Simulation summary

Q: What does r2SCAN give for monoclinic Ti11O14 in C2/m, monoclinic?
A: The average volume per atom is 10.0 Å^3/atom.

Task: estimate the r2SCAN result for trigonal La3CrSi6O18 in P312, trigonal.
Answer: average volume per atom 13.7 Å^3/atom

Q: What does r²SCAN+rVV10 give for BaZrF6 in P21/c?
A: The average volume per atom is 13.8 Å^3/atom.
In the lab, BaZrF6 (P21/c) shows a volume of 14.20 Å³/atom (diffraction).

Task: estimate the r2SCAN result for orthorhombic Pb3O2I2 in Pnma, orthorhombic.
Answer: average volume per atom 29.9 Å^3/atom
As measured, it has a volume of 28.44 Å³/atom (diffraction).

Q: What does r2SCAN give for rhombohedral LaNiO3 in R-3c, rhombohedral?
A: The average volume per atom is 11.3 Å^3/atom.
In the lab, LaNiO3 (R-3c) shows a volume of 11.25 Å³/atom (diffraction).

Q: What does r²SCAN+U give for triclinic Na2Ba2FeTi3Si4O18 in P1, triclinic?
A: The average volume per atom is 12.7 Å^3/atom.

Task: estimate the r2SCAN result for monoclinic praseodymium orthotantalate (PrTaO4) in P2_1/c, monoclinic.
Answer: average volume per atom 13.4 Å^3/atom

Q: What does HSE06+D3 give for monoclinic HgGa4As4S in Cm, monoclinic?
A: The average volume per atom is 22.5 Å^3/atom.

Task: estimate the r²SCAN+rVV10 result for Ag4Sn in P21/m.
Answer: average volume per atom 18.1 Å^3/atom

Q: What does r2SCAN give for hexagonal Ca9Ge5 in P6_3/m, hexagonal?
A: The average volume per atom is 27.6 Å^3/atom.

Q: What does r2SCAN give for orthorhombic Cu3PtO6 in Cmmm, orthorhombic?
A: The average volume per atom is 10.3 Å^3/atom.

Q: What does r²SCAN+U give for triclinic Gd2V2O7 in P-1, triclinic?
A: The average volume per atom is 13.0 Å^3/atom.

Q: What does r2SCAN give for MnZr15O32 in P1?
A: The average volume per atom is 11.2 Å^3/atom.

Q: What does r²SCAN+rVV10 give for Cs2TiCl6 in Fm-3m?
A: The average volume per atom is 29.0 Å^3/atom.
Experimentally, Cs2TiCl6 (Fm-3m) has a volume of 29.64 Å³/atom (diffraction).

Task: estimate the HSE06+D3 result for monoclinic Li2Pb2S3 in C2/m, monoclinic.
Answer: average volume per atom 20.9 Å^3/atom

Task: estimate the r2SCAN result for rhombohedral Bi4Rh3IrS4 in R3, rhombohedral.
Answer: average volume per atom 19.7 Å^3/atom

Q: What does r²SCAN+rVV10 give for monoclinic caesium carbonate (Cs2CO3) in P2_1/c, monoclinic?
A: The average volume per atom is 20.3 Å^3/atom.
When it is measured, the volume is 21.21 Å³/atom (diffraction).

Task: estimate the r2SCAN result for orthorhombic Ca2HfO4 in Pbam, orthorhombic.
Answer: average volume per atom 13.1 Å^3/atom

Q: What does r²SCAN+rVV10 give for Hg6Tl in R-3?
A: The average volume per atom is 25.8 Å^3/atom.

Q: What does r2SCAN give for orthorhombic Lu2TiO5 in Cmcm, orthorhombic?
A: The average volume per atom is 13.9 Å^3/atom.

Task: estimate the r2SCAN result for monoclinic La5Bi2O12 in C2/m, monoclinic.
Answer: average volume per atom 16.7 Å^3/atom

Task: estimate the r2SCAN result for tetragonal Mn5Sn7 in I4mm, tetragonal.
Answer: average volume per atom 21.2 Å^3/atom

Task: estimate the r2SCAN result for tetragonal Zr3Si in P4_2/n, tetragonal.
Answer: average volume per atom 20.7 Å^3/atom

Task: estimate the r²SCANh result for monoclinic Zn16Hf7MoO32 in C2/m, monoclinic.
Answer: average volume per atom 12.6 Å^3/atom